Calculated properties

crystal	symmetry	case	functional	result	observed
MoO3	Cmcm	-	rVV10	crystal density 4.651 g/cm³; mean NN distance 1.811 Å; unit-cell edge length a 3.790 Å; unit cell dimension b 14.41 Å; unit cell dimension c 3.765 Å; minimum pair distance r_min around Mo sites 1.686 Å	MoO3 (molybdite, orthorhombic, Pnma): density 4.692 g/cm³ (294 K)
BaGeSi	R3m	-	PBE	crystal density 4.569 g/cm³; mean NN distance 2.850 Å; unit-cell edge length a 4.102 Å; unit cell dimension c 17.81 Å; average distance from the Ba site to its 8 nearest neighbors 3.434 Å	-
RhVHf2	P4/mmm	-	PBEsol	crystal density 12.61 g/cm³; mean NN distance 2.793 Å; unit-cell edge length a 3.205 Å; unit cell dimension c 6.548 Å; average distance from the Rh site to its 8 nearest neighbors 2.791 Å	-
Al2NP	R3m	-	PBEsol	crystal density 2.747 g/cm³; mean NN distance 2.027 Å; unit-cell edge length a 3.448 Å; unit cell dimension c 17.43 Å; average distance from the Al site to the atoms in its nearest-neighbour shell 2.083 Å	-
BAl3Sb4	Pmm2	-	PBEsol	crystal density 4.766 g/cm³; mean NN distance 2.542 Å; unit-cell edge length a 3.929 Å; unit cell dimension b 5.365 Å; unit cell dimension c 9.566 Å; average distance from the B site to its 5 nearest neighbors 2.461 Å	-
GaIn5P6	P31m	-	PBE	crystal density 4.515 g/cm³; mean NN distance 2.498 Å; unit-cell edge length a 7.190 Å; unit cell dimension c 6.815 Å; average distance from the In site to its 4 nearest neighbors 2.577 Å	-
Ag2LiGe	Fm-3m	-	PBE	crystal density 7.376 g/cm³; mean NN distance 2.785 Å; unit-cell edge length a 6.431 Å; average distance from the Ge site to its 8 nearest neighbors 2.785 Å	a = 6.326 Å (diffraction)
zinc-blende GaSb	F-43m	-	PBE	crystal density 5.291 g/cm³; mean NN distance 2.692 Å; unit-cell edge length a 6.218 Å; average distance from the Ga site to its 4 nearest neighbors 2.692 Å	density 5.62 g/cm³ (zincblende), a = 6.096 Å (cubic, 300 K)
Zn3Pb2S4Se	R3m	-	PBEsol	crystal density 5.471 g/cm³; mean NN distance 2.440 Å; unit-cell edge length a 3.918 Å; unit cell dimension c 56.01 Å; average distance from the Pb site to its 4 nearest neighbors 2.839 Å	-
ScGaO3	P6_3/mmc	-	PBEsol	crystal density 4.669 g/cm³; mean NN distance 2.035 Å; unit-cell edge length a 3.304 Å; unit cell dimension c 12.24 Å; average distance from the Ga site to its 6 nearest neighbors 2.119 Å	-
B1 LaP	-	+2.4% equibiaxial strain in (001)	PBE	crystal density 4.890 g/cm³; mean NN distance 3.003 Å; shortest P–neighbor distance in the first coordination shell 3.003 Å; distance from P to its farthest first-shell neighbor 3.099 Å; lattice strain Δd/d0 of the (001) planes -0.796 %	unstrained LaP (cubic, Fm-3m): density 5.18 g/cm³
Mg2GeCo3O6	P3m1	-	PBE	crystal density 5.377 g/cm³; mean NN distance 2.139 Å; unit-cell edge length a 3.030 Å; unit cell dimension c 15.30 Å; average distance from the Ge site to its 6 nearest neighbors 2.348 Å	-
InTi2N	P63/mmc	-	PBE	crystal density 6.408 g/cm³; mean NN distance 2.325 Å; unit-cell edge length a 3.092 Å; unit cell dimension c 14.06 Å; average distance from the Ti site to its 3 nearest neighbors 2.103 Å	density 6.54 g/cm³ (theoretical density from lattice parameters), a = 3.07, c = 13.97 Å (hexagonal)
InAl7	P4/mmm	-	PBEsol	crystal density 3.627 g/cm³; mean NN distance 2.855 Å; unit-cell edge length a 5.889 Å; unit cell dimension c 4.010 Å; average distance from the In site to its 12 nearest neighbors 2.950 Å	-
YGa2AlN4	P-42m	-	PBEsol	crystal density 5.124 g/cm³; mean NN distance 1.973 Å; unit-cell edge length a 4.684 Å; unit cell dimension c 4.599 Å; average distance from the Y site to its 4 nearest neighbors 2.176 Å	-
PbMgO2I2	Pmm2	-	PBE+D3(BJ)	crystal density 5.999 g/cm³; mean NN distance 2.429 Å; unit-cell edge length a 3.724 Å; unit cell dimension b 4.104 Å; unit cell dimension c 9.369 Å; average distance from the Pb site to its 4 nearest neighbors 2.245 Å	-
Mo2SSe3	P-6m2	-	PBE+D3(BJ)	crystal density 6.679 g/cm³; mean NN distance 2.486 Å; unit-cell edge length a 3.244 Å; unit cell dimension c 25.15 Å	-
NbPbO3	Pm-3m	-	PBE	crystal density 8.482 g/cm³; mean NN distance 2.212 Å; unit-cell edge length a 4.085 Å; average distance from the Pb site to its 12 nearest neighbors 2.888 Å	-
HfZrN2	P4/mmm	-	PBEsol	crystal density 10.69 g/cm³; mean NN distance 2.260 Å; unit-cell edge length a 3.196 Å; unit cell dimension c 4.527 Å; average distance from the Zr site to its 6 nearest neighbors 2.261 Å	-
PtLa2O4	I4/mmm	-	PBEsol	crystal density 8.613 g/cm³; mean NN distance 2.076 Å; unit-cell edge length a 3.900 Å; unit cell dimension c 13.61 Å; average distance from the Pt site to its 4 nearest neighbors 1.950 Å	-
ZB InP	-	+2% equibiaxial strain in (001)	PBE	crystal density 4.495 g/cm³; mean NN distance 2.597 Å; shortest P–neighbor distance in the first coordination shell 2.597 Å; distance from P to its farthest first-shell neighbor 2.597 Å; lattice strain Δd/d0 of the (001) planes -2.139 %	unstrained InP (cubic, F-43m): density 4.81 g/cm³ (300 K)
GaAl2As3	Cc	-	PBEsol	crystal density 4.220 g/cm³; mean NN distance 2.456 Å; unit-cell edge length a 6.951 Å; unit cell dimension b 12.04 Å; unit cell dimension c 6.951 Å; interaxial angle β in the conventional cell 109.5 °	-
dhcp Co	P6_3/mmc	-	PBEsol	crystal density 9.418 g/cm³; mean NN distance 2.443 Å; unit-cell edge length a 2.455 Å; unit cell dimension c 7.960 Å; minimum pair distance r_min around Co sites 2.443 Å	Co (hcp, P63/mmc): density 8.71 g/cm³ (298 K)
rock-salt LaTe	-	-1.5% equibiaxial strain in (110)	r2SCAN	crystal density 6.579 g/cm³; mean NN distance 3.197 Å; shortest Te–neighbor distance in the first coordination shell 3.197 Å; distance from Te to its farthest first-shell neighbor 3.244 Å; lattice strain Δd/d0 of the (110) planes 1.402 %	unstrained LaTe (cubic, Fm-3m): density 6.68 g/cm³ (theoretical density)
In3YN4	C2/m	-	PBE	crystal density 7.532 g/cm³; mean NN distance 2.332 Å; unit-cell edge length a 11.10 Å; unit cell dimension b 3.396 Å; unit cell dimension c 5.812 Å; interaxial angle β in the conventional cell 100.0 °	-
cubic CdCsCl3	-	+2% equibiaxial strain in (001)	PBEsol	crystal density 4.022 g/cm³; mean NN distance 2.831 Å; shortest Cl–neighbor distance in the first coordination shell 2.572 Å; distance from Cl to its farthest first-shell neighbor 2.656 Å; lattice strain Δd/d0 of the (001) planes -1.251 %	unstrained CdCsCl3 (P63/mmc): density 3.96 g/cm³ (single crystal, measured density)
Al2HgBa2O6	R-3m	-	PBEsol	crystal density 5.733 g/cm³; mean NN distance 1.944 Å; unit-cell edge length a 5.883 Å; unit cell dimension c 18.13 Å; average distance from the Al site to its 3 nearest neighbors 1.704 Å	-
ordered IrSi0.25Ge0.75	Pm	-	r2SCAN	crystal density 13.77 g/cm³; mean NN distance 2.457 Å; unit-cell edge length a 5.579 Å; unit cell dimension b 3.487 Å; unit cell dimension c 6.289 Å; interaxial angle β in the conventional cell 90.06 °	-
Ga2InYO6	P-3m1	-	PBEsol	crystal density 6.112 g/cm³; mean NN distance 1.992 Å; unit-cell edge length a 3.415 Å; unit cell dimension c 11.81 Å; average distance from the Y site to its 6 nearest neighbors 2.235 Å	-
Nb7ZrN8	Pmmm	-	PBEsol	crystal density 8.325 g/cm³; mean NN distance 2.183 Å; unit-cell edge length a 3.112 Å; unit cell dimension b 6.226 Å; unit cell dimension c 8.788 Å; average distance from the Zr site to its 6 nearest neighbors 2.221 Å	-
GaLuO3	P3m1	-2.4% equibiaxial strain in (0001)	PBEsol	crystal density 8.175 g/cm³; shortest Ga–neighbor distance in the first coordination shell 1.834 Å; distance from Ga to its farthest first-shell neighbor 1.905 Å; lattice strain Δd/d0 of the (0001) planes 4.590 %	unstrained GaLuO3 (phase not stated): density 8.8 g/cm³
Mg10TlCd	C2	-	r2SCAN	crystal density 3.493 g/cm³; mean NN distance 3.110 Å; unit-cell edge length a 10.79 Å; unit cell dimension b 5.464 Å; unit cell dimension c 9.508 Å; interaxial angle β in the conventional cell 108.2 °	-